Calculated properties

- SnGeS4 [P21]: rVV10 volume per atom 27 Å³ per atom
- tetradymite (Bi2Te2S) [R-3m], +3.6% shear strain between [11-20] and [0001]: r²SCAN+rVV10 (remark: without LO-TO splitting) highest Γ-point phonon frequency 204 cm⁻¹
- Heusler AlMnNi₂: TPSS formation energy per atom -0.4 eV per atom; vs measured: AlMnNi2 (alloy, Pm-3m): formation enthalpy = -128 kJ/mol (high-temperature direct reaction calorimetry)
- AuPd₂Zn [#123]: DFT-r2SCAN calculated band gap 0.0 eV
- Au, uniaxial ε_[001] = +3%, ε⊥ = 0: DFT-r2SCAN ρ0λ within the basal plane 8.712 10⁻¹⁶ Ω m², (ρλ)_c 8.570 10⁻¹⁶ Ω m², energy relative to the unstrained structure 7.023 meV/atom, uniaxial tensile stress (negative in compression) 4.411 GPa
- MnNbTa [#74]: DFT-PBEsol bulk modulus B0 214 GPa
- Rb4HCl2Br [P2/m]: DFT-HSE06 calculated minimum direct band gap 4.679 eV
- NiAs-type SV [#194]: mBEEF formation energy per atom -0.8 eV per atom; vs measured: formation enthalpy = -0.974 eV/atom (B8, 298 K)
- CMoNTi₃ [#44]: DFT-r2SCAN a-axis length 4.155 angstrom, b 4.247 angstrom, lattice parameter c 8.713 angstrom, crystallographic density Dx 5.736 g/cm^3, average nearest-neighbor distance 2.036 angstrom
- Ra2SrS3 [Immm]: DFT-r2SCAN calculated minimum direct band gap 2.751 eV
- Ga₂Mg₂S₃Te₂ [#164]: r²SCAN+D3(BJ) volume per atom 24 Å³ per atom
- BiBrMgSe₂ [#12]: DFT-r2SCAN average of the 5 shortest interatomic distances from the Bi site 2.929 angstrom
- ordered InAs₀.₆Sb₀.₄ [#160]: DFT-r2SCAN lowest optical-branch frequency at the BZ center (negative for an imaginary mode) 27.24 cm⁻¹, orientation-averaged phonon thermal conductivity at 300 K 11.25 W m⁻¹ K⁻¹, 300 K lattice thermal conductivity (LTC) transverse to the c axis 11.80 W m⁻¹ K⁻¹, mean phonon thermal conductivity κph at 300 K, excluding phonon-isotope scattering 11.29 W m⁻¹ K⁻¹
- Al4P3As [R3m], at 4 GPa: DFT-r2SCAN a-axis length 3.850 angstrom, lattice parameter c 37.73 angstrom, crystallographic density Dx 2.836 g/cm^3, average nearest-neighbor distance 2.346 angstrom, shortest As–neighbor distance in the first coordination shell 2.386 angstrom, longest As–neighbour distance in the first coordination sphere 2.415 angstrom
- CoMn₂Pt₉ [#164]: optB88-vdW (remark: not the ground state) calculated band gap 0.0 eV
- V3Pd [Pm-3n], on the lattice of V3Ni: DFT (LDA) average DOS within approximately ±0.2 eV of the Fermi level 1.472 states/eV per atom